Calculated properties

With DFT-r2SCAN, we obtain for Ga2ZnSc3 in P4/mmm a lattice constant a of 3.317 Å, a lattice constant c of 10.12 Å, a density of 5.069 g/cm³ and a mean distance to the nearest neighbour of 2.880 Å. Calculations on Ti6HfNb2In3 in Cmmm (+2.4% biaxial strain in the (001) plane) with DFT-r2SCAN yield a lattice constant a of 4.895 Å, a lattice constant b of 14.63 Å, a lattice constant c of 6.383 Å, a density of 7.234 g/cm³, a mean distance to the nearest neighbour of 2.859 Å and a shortest distance from Ti to its first shell of neighbours of 2.810 Å. With DFT-HSE06, we obtain for Zn2HgSSe2 in Imm2 a lattice constant a of 4.050 Å, a lattice constant b of 4.079 Å, a lattice constant c of 17.43 Å, a density of 6.014 g/cm³, a mean distance to the nearest neighbour of 2.456 Å and a mean distance from S to its 4 nearest neighbours of 2.471 Å. With DFT-r2SCAN, we obtain for ZrIn2F6 in C2/m (-2% [100] uniaxial strain) a lattice constant a of 6.733 Å, a lattice constant b of 7.623 Å, a mean distance to the nearest neighbour of 2.120 Å, a shortest distance from In to its first shell of neighbours of 2.490 Å and a longest distance from In to its first shell of neighbours of 2.563 Å. With DFT-HSE06, we obtain for CoK2F2Br2 in C2/m (+1% (001) biaxial strain) a lattice constant a of 12.88 Å, a lattice constant b of 4.066 Å, a lattice constant c of 7.434 Å, a density of 3.366 g/cm³, a mean distance to the nearest neighbour of 2.352 Å and a shortest distance from F to its first shell of neighbours of 1.925 Å. Calculations on PbSnGe2Te6 in P312 (+0.5% (0001) biaxial strain) with r2SCAN+rVV10 yield a lattice constant a of 7.267 Å, a lattice constant c of 7.357 Å, a density of 6.104 g/cm³, a mean distance to the nearest neighbour of 2.662 Å, a shortest distance from Te to its first shell of neighbours of 2.586 Å and a longest distance from Te to its first shell of neighbours of 2.586 Å. With DFT-r2SCAN, we obtain for TiZrHf2N4 in P-6m2 a lattice constant a of 3.108 Å, a lattice constant c of 10.74 Å, a density of 10.21 g/cm³ and a mean distance to the nearest neighbour of 2.231 Å. Calculations on alpha′-Ga2S3 in Cc with DFT-r2SCAN yield a lattice constant a of 11.26 Å, a lattice constant b of 6.458 Å, a lattice constant c of 7.060 Å, a density of 3.561 g/cm³, a β of the conventional cell of 121.1 ° and a longest distance from Ga to its first shell of neighbours of 2.334 Å. In the lab, it shows a = 11.117 Å (monoclinic ordered metal-deficient zinc blende, Cc setting, powder XRD, on the paper's own axes) and a density of 3.65 g/cm³ (298 K). Calculations on GaMn3C in Pm-3m with DFT-r2SCAN yield a lattice constant a of 3.973 Å, a density of 6.531 g/cm³, a mean distance to the nearest neighbour of 2.151 Å and a mean distance from Ga to its 12 nearest neighbours of 2.809 Å. In the lab, GaMn3C (Pm-3m) shows a = 3.895 Å (antiperovskite). Calculations on CaSb2 in P21/m with DFT-PBEsol yield a lattice constant a of 4.592 Å, a lattice constant b of 4.284 Å, a lattice constant c of 8.568 Å, a density of 5.803 g/cm³, a mean distance to the nearest neighbour of 3.105 Å and a mean distance from Ca to its 10 nearest neighbours of 3.314 Å. When it is measured, a = 4.741, b = 4.182, c = 9.073 Å (monoclinic CaSb2 type, powder XRD, on the paper's own axes). With DFT-r2SCAN, we obtain for AlBN2 in P-4m2 (+1% biaxial strain in the (001) plane) a lattice constant a of 2.825 Å, a lattice constant c of 8.148 Å, a density of 3.360 g/cm³, a mean distance to the nearest neighbour of 1.721 Å, a shortest distance from N to its first shell of neighbours of 1.652 Å and a longest distance from N to its first shell of neighbours of 1.840 Å. Calculations on BaSi2 in P6/mmm with DFT-PBEsol yield a lattice constant a of 4.091 Å, a lattice constant c of 5.003 Å, a density of 4.431 g/cm³ and a mean distance to the nearest neighbour of 2.721 Å. In experiments on it, a = 4.39, c = 4.83 Å (diffraction). In experiments on BaSi2 (orthorhombic BaSi2 type, Pnma), the density is 3.68 g/cm³. With DFT-r2SCAN, we obtain for SnSi3 in P-3m1 (under 3 GPa pressure) a lattice constant a of 3.976 Å, a lattice constant c of 13.23 Å, a density of 3.723 g/cm³, a mean distance to the nearest neighbour of 2.392 Å, a shortest distance from Sn to its first shell of neighbours of 2.501 Å and a longest distance from Sn to its first shell of neighbours of 2.575 Å. With r2SCAN+D3(BJ), we obtain for 2H-WSe2 in P63/mmc a lattice constant a of 3.299 Å, a lattice constant c of 13.07 Å, a density of 9.210 g/cm³, a mean distance to the nearest neighbour of 2.530 Å, a shortest distance from Se to its first shell of neighbours of 2.530 Å and a longest distance from Se to its first shell of neighbours of 2.530 Å. When WSe2 (P63/mmc) is measured, a = 3.29, c = 12.95 Å (hexagonal) and the density is 9.2 g/cm³ (hexagonal, 298 K). With DFT-r2SCAN, we obtain for TiSi3C4 in P3m1 (+1.6% [0001] uniaxial strain) a lattice constant a of 3.120 Å, a lattice constant c of 10.57 Å, a density of 3.359 g/cm³, a mean distance to the nearest neighbour of 1.914 Å, a shortest distance from C to its first shell of neighbours of 1.899 Å and a longest distance from C to its first shell of neighbours of 2.107 Å. Calculations on FrAgCu2Se2 in C2/m with DFT-r2SCAN yield a lattice constant a of 9.930 Å, a lattice constant b of 5.346 Å, a lattice constant c of 7.277 Å, a density of 5.297 g/cm³, a mean distance to the nearest neighbour of 2.562 Å and a β of the conventional cell of 91.46 °.